| Compound | Symmetry | System | Theory | Calculated bandgap energy [eV] | experiment |
|---|---|---|---|---|---|
| tetragonal KIn4 | No. 139 | - | BEEF-vdW | 0.0 | - |
| trigonal ordered InP0.5Sb0.5 | No. 156 | - | HSE06 | 0.0 | - |
| TaMo5 | C2/m | - | HISS | 0.0 | - |
| monoclinic Mg2Ge2PBiAs2 | No. 5 | - | r²SCAN | 0.8 | - |
| trigonal ordered ZnS0.75Se0.25 | No. 156 | - | vdW-DF-cx | 1.8 | - |
| tetragonal PtS (platinum(II) sulfide) | No. 84 | biaxially strained by +0.75% in the (001) plane | TASK | 0.6 | unstrained PtS (tetragonal, B17, P42/mmc): optical gap 0.8 eV (polycrystal) |
| bixbyite indium oxide | No. 206 | biaxially strained by -1.2% in the (001) plane | LDA | 1.0 | unstrained In2O3 (Ia-3): band gap 2.61 eV |
| monoclinic Fr2CsK3Br6 | No. 12 | - | HSEsol+SOC | 4.9 | - |
| 2H-niobium disulfide | No. 194 | +1% uniaxial strain parallel to [11-20] | HSE06+D3(BJ) | 0.0 | unstrained NbS2 (P63/mmc): band gap 0 eV (a metal, no gap) |
| Sr2As2O2Te3 | C2/m | - | PBEsol | 0.4 | - |
| φ-AgIn2 | No. 140 | under 1 GPa pressure | r²SCAN | 0.0 | AgIn2 (C16, I4/mcm) at ambient pressure: band gap 0 eV (a metal, no gap) |
| monoclinic GaGe3C3N | No. 6 | at the lattice parameters of GaSi3C3N | HSE06 | 3.1 | - |